DFT results

At the HSE12s level, monoclinic VTaGe4 (space group C2/m, #12) (at a pressure of 20 GPa) shows a wavenumber of the lowest-lying optical phonon at the Brillouin zone centre (negative if imaginary) of 161.4 1/cm. According to LC-ωPBE, trigonal RbSnAs (space group P3m1, #156) has a theoretical bandgap of 4.61 eV. At the DFT-PBEsol level, wolframite-type GaTaO4 (space group P2/c) (+1% uniaxial strain along [100], other dimensions held) shows a theoretical bandgap of 3.48 eV. In the lab, unstrained GaTaO4 (P2/c) shows a band gap of 4.61 eV (powder, diffuse reflectance). At the hybrid DFT (HSE06) level, fluorite-type CoSi2 (space group Fm-3m) (+4.5% shear strain between [110] and [001]) shows a theoretical bandgap of 0.00 eV. At the r2SCAN+SOC level, tetragonal HfNb2Mo3 (space group P4/mmm, #123) shows a theoretical bandgap of 0.00 eV. At the DFT-PBEsol level, ScIn2AlN4 (space group Amm2) (at 12 GPa) shows an atomic volume of 12.9 Å³/atom. At the rVV10 level, triclinic NbS2IBr (space group P-1, #2) shows an atomic volume of 27.0 Å³/atom. At the DFT (r2SCAN) level, NiAs-type PtSn (-1.5% (0001) biaxial strain) shows a cell parameter a of 4.074 Å, a lattice parameter c of 5.530 Å, a D_calc of 13.11 g/cm³, a ⟨dNN⟩ of 2.728 Å, a smallest first-neighbour distance of platinum of 2.728 Å and a first-shell Pt bond distance (max.) of 2.765 Å. In the lab, unstrained PtSn (niggliite, P63/mmc) shows a = 4.111, c = 5.446 Å. In the lab, unstrained PtSn (niggliite, nickeline group, P63/mmc) shows a density of 13.18 g/cm³. At the DFT (r2SCAN) level, tetragonal K2SrSnS4 (space group I-42m, #121) shows a cell parameter a of 7.700 Å, a lattice parameter c of 7.315 Å, a D_calc of 3.161 g/cm³, a ⟨dNN⟩ of 2.676 Å, a smallest first-neighbour distance of potassium of 3.179 Å and a first-shell K bond distance (max.) of 3.850 Å. At the DFT (r2SCAN) level, Al5P3As2 (space group R3m) shows a wavenumber of the lowest-lying optical phonon at the Brillouin zone centre (negative if imaginary) of 60.28 1/cm, a mean phonon thermal conductivity κph at a temperature of 300 K of 55.14 W/m·K, a lattice thermal conductivity κ⊥ (normal to c) at 300 K of 65.83 W/m·K and a Tr(κL)/3 at 300 K with zero isotopic mass variance of 55.14 W/m·K. According to N12, Ga4Te2SeS (space group R3m) has a theoretical lowest direct bandgap of 0.727 eV. According to OFR2, C49 HfSi2 (space group Cmcm) has an atomic volume of 16.0 Å³/atom. When it is measured, the volume is 16.23 Å³/atom (diffraction).